Q: What does PBEsol give for PbGe$_2$Si$_5$ [#25] (+2.4% axial strain in the [001] direction)?
A: The volume is 22.9 Å3/atom.

Task: estimate the HSE06 result for MgCdY$_6$Si$_4$ [#123].
Answer: volume 23.4 Å3/atom

Q: What does LDA give for CaZnGa$_3$ [#119]?
A: The volume is 18.2 Å3/atom.

Task: estimate the mBEEF result for Pt$_2$CuGa [#123].
Answer: volume 13.5 Å3/atom

Task: estimate the PBEsol result for ZnSc$_4$As$_4$S [#160].
Answer: volume 26.0 Å3/atom

Q: What does PBEsol give for TiP-type HfAs ((0001) in-plane biaxial strain of +2%)?
A: The volume is 19.8 Å3/atom.

Task: estimate the rev-vdW-DF2 result for Al6Se5S [P3m1] (-3% biaxial strain in the (0001) plane).
Answer: volume 23.4 Å3/atom

Q: What does HSE06 give for In3AlP2As2 [Cmm2]?
A: The volume is 25.5 Å3/atom.

Task: estimate the r2SCAN result for VTaFe$_4$ [#216].
Answer: volume 13.0 Å3/atom

Q: What does rVV10 give for C$_2$H$_4$N$_2$S$_2$ [#14] (at a pressure of 1 GPa)?
A: The volume is 11.4 Å3/atom.

Q: What does r2SCAN give for MgAgAlSe$_3$ [#8] (-3% axial strain in the [010] direction)?
A: The volume is 24.9 Å3/atom.

Q: What does MACE-MPA-0 (machine-learned potential) give for Cs$_2$NaMnH$_6$ [#164] ((0001) in-plane biaxial strain of +1.5%)?
A: The volume is 19.3 Å3/atom.

Task: estimate the PBEsol result for BaSeP2O8 [C2/m].
Answer: volume 13.9 Å3/atom

Q: What does SevenNet-0 (machine-learned potential) give for ordered AlP$_{0.5}$As$_{0.5}$ [#115]?
A: The volume is 22.1 Å3/atom.

Q: What does PBEsol give for V2RhAuNi8 [P-4m2]?
A: The volume is 11.6 Å3/atom.

Q: What does rev-vdW-DF2 give for AuInSe$_2$ [#166]?
A: The volume is 28.5 Å3/atom.

Q: What does SevenNet-0 (machine-learned potential) give for BaLaFeRuO$_6$ [#82]?
A: The volume is 13.0 Å3/atom.

Q: What does PBEsol give for TiPtSi$_2$ [#47] (-2% axial strain in the [010] direction)?
A: The volume is 13.9 Å3/atom.

In the lab, InBr (Cmcm) shows a volume of 32.67 Å³/atom (diffraction).
Q: What does WC give for InBr [#225]?
A: The volume is 34.0 Å3/atom.

Task: estimate the revTPSS result for SrPb$_2$Se$_3$ [#71].
Answer: volume 29.9 Å3/atom

Q: What does r2SCAN give for ordered Ru$_2$Si$_{0.5}$Ge$_{0.5}$ [#31]?
A: The volume is 13.4 Å3/atom.

Q: What does PBEsol give for Y3Sc3RhPbSi [P-6] (-2.4% biaxial strain in the (0001) plane)?
A: The volume is 22.7 Å3/atom.

Q: What does r2SCAN give for Pd8CoCuIn6 [I4/mmm]?
A: The volume is 16.5 Å3/atom.

Task: estimate the PET-OMat-S (machine-learned potential) result for MgVRh$_2$ [#225].
Answer: volume 14.3 Å3/atom